Crystal; Symmetry; System; Method; Remark; Result; experimental value
KMgBN₂; I4̄m2; -; GW (G0W0@r2SCAN); -; calculated direct band gap 3.123 eV; -
ZnTa2O6; C2/m; on the lattice of CdTa2O6; r2SCAN+D3(BJ); -; "minimum optical phonon frequency ω_min at the Γ point (imaginary modes negative) -114.7 cm-1; average high-frequency dielectric constant 4.153; directionally averaged long-wavelength refractive index 2.038"; -
Rb2ZnSe2; Ibam; -; r2SCAN0+SOC; -; calculated band gap 3.97 eV; -
wurtzite GaP; P63mc; -; r²SCAN; without LO-TO splitting; highest optical phonon frequency at Γ 376 cm-1; GaP (F-43m): highest zone-centre phonon 366 cm⁻¹ (300 K, infrared reflectivity)
MgGa2SiN4; Pmm2; -; HSE; -; calculated direct band gap 2.950 eV; -
FeRhSi₂; P4/mmm; -; GGA-PBEsol; -; average volume per atom 11.7 Å³/atom; -
ordered Ge₀.₂₅Si₀.₇₅; P2/m; -; HSE; -; calculated band gap 0.75 eV; -
TaBiV₂O₁₀; Amm2; -; PBEsol+U; doubtful; harmonic mean of the directional hole effective masses 1.887 m_e; -